DFT results

[DFT-PBE] Pb2ZrTiO6 (P4/mmm): cell volume per atom = 13.5 Å³/atom
[vdW-DF-C09] willemite-II Si3N4 (I-43d, #220): cell volume per atom = 9.8 Å³/atom [experimental value: Si3N4 (P63/m): volume = 10.40 Å³/atom (295 K, diffraction)]